{"compound": "O4SnSr3", "space_group": "No. 38", "method": "N12-SX", "mean atomic volume [Å^3/atom]": 17.2}
{"compound": "Ga2InN4Y", "space_group": "No. 156", "method": "r2SCAN", "mean atomic volume [Å^3/atom]": 14.1}
{"compound": "CaO6Zn5", "space_group": "No. 157", "method": "LDA", "mean atomic volume [Å^3/atom]": 12.1}
{"compound": "LaAgMg5", "space_group": "P4/mmm", "method": "r²SCAN+SOC", "mean atomic volume [Å^3/atom]": 25.6}
{"compound": "Al2PAs", "space_group": "I-42d", "method": "PET-OMat-S+D3(BJ) (machine-learned potential)", "mean atomic volume [Å^3/atom]": 21.4}
{"compound": "CoO6Sr3", "space_group": "No. 12", "method": "r²SCAN+rVV10", "mean atomic volume [Å^3/atom]": 13.6}
{"compound": "AlAs4In3", "space_group": "No. 160", "system": "+2.4% [11-20] uniaxial strain", "method": "HSE12s", "mean atomic volume [Å^3/atom]": 27.2}
{"compound": "Cd2MgS3", "space_group": "No. 119", "system": "+0.5% [001] uniaxial strain", "method": "PET-OMAD-S (machine-learned potential)", "mean atomic volume [Å^3/atom]": 24.0}
{"compound": "Li2MgSb2Zn", "space_group": "No. 115", "method": "BLYP", "mean atomic volume [Å^3/atom]": 24.6}
{"compound": "CaP2Zn2", "space_group": "No. 164", "system": "+1.5% [11-20] uniaxial strain", "measured": "unstrained CaP2Zn2 (P-3m1): volume 19.31 Å³/atom (diffraction)", "method": "r2SCAN", "mean atomic volume [Å^3/atom]": 19.2}
{"compound": "Cs3HTe", "space_group": "No. 221", "method": "SG4", "mean atomic volume [Å^3/atom]": 39.2}
{"compound": "As4Ca3Cd2Cu2", "space_group": "No. 164", "method": "HISS", "mean atomic volume [Å^3/atom]": 21.8}
{"compound": "S6Te2Zr", "space_group": "No. 12", "method": "optB88-vdW", "mean atomic volume [Å^3/atom]": 24.9}
{"compound": "AgGa2Zr", "space_group": "No. 123", "system": "at 1.5 GPa", "method": "PET-MAD-S 1.6 (machine-learned potential)", "mean atomic volume [Å^3/atom]": 17.2}
{"compound": "CaHgI2", "space_group": "No. 166", "method": "PET-MAD-S 1.6 (machine-learned potential)", "mean atomic volume [Å^3/atom]": 43.6}
{"compound": "In4LaSc", "space_group": "No. 191", "method": "r2SCAN", "mean atomic volume [Å^3/atom]": 25.6}
{"compound": "Al3GaN3P", "space_group": "No. 38", "system": "at 15 GPa", "method": "HSE06", "mean atomic volume [Å^3/atom]": 11.7}
{"compound": "AgCNO", "space_group": "No. 11", "system": "(001) in-plane biaxial strain of +1%", "measured": "unstrained AgCNO (P21/m): volume 14.89 Å³/atom (diffraction)", "method": "HSE06+D3", "mean atomic volume [Å^3/atom]": 16.1}
{"compound": "Ge2HfO8Zr", "space_group": "No. 119", "system": "(100) in-plane biaxial strain of -1.5%", "method": "PET-OMat-S (machine-learned potential)", "mean atomic volume [Å^3/atom]": 11.7}
{"compound": "BiCuSn", "space_group": "No. 186", "method": "PBEsol", "mean atomic volume [Å^3/atom]": 23.9}
{"compound": "As2Se3", "space_group": "No. 62", "measured": "As2Se3 (P21/c): volume 25.62 Å³/atom (diffraction)", "method": "PET-OMat-S+D3(BJ) (machine-learned potential)", "mean atomic volume [Å^3/atom]": 23.7}
{"compound": "InGa2AlSb4", "space_group": "R3m", "method": "PBEsol", "mean atomic volume [Å^3/atom]": 30.2}
{"compound": "LiSe3SrY", "space_group": "No. 63", "method": "r2SCAN", "mean atomic volume [Å^3/atom]": 25.1}
{"compound": "Al2LaPt2Sc", "space_group": "No. 164", "system": "at 12 GPa", "method": "HISS", "mean atomic volume [Å^3/atom]": 18.3}